Simulation summary

Within PBE, AgBiV4O12 in #2 is found to have a ΔEf of -2.04 eV per atom. Within SevenNet-l3i5+D3(BJ) (machine-learned potential), 3C-SiC is found to have a ΔEf of -0.32 eV per atom. Measurements on it find a formation enthalpy of -62.7 kJ/mol, or -0.325 eV/atom (3C, 298 K). Ti5Ge3 in #193 (-3% strain applied along the [0001] axis) was studied in PBEsol, where its strain averaged over the two transverse directions equals 0.425 %. L12 Pt3Fe in Pm-3m was studied in PBEsol (remark: not the ground state), where its volume per atom equals 14.3 A^3/atom. Experiment gives it a volume of 14.42 Å³/atom (diffraction).